{"formula": "TiAu₂", "sg": "I4/mmm, #139", "case": "+1.5% biaxial strain in the (110) plane", "xc": "SOGGA", "volume [Å³/atom]": 16.6, "experimental value": "unstrained TiAu2 (I4/mmm): volume 16.74 Å³/atom (diffraction)"}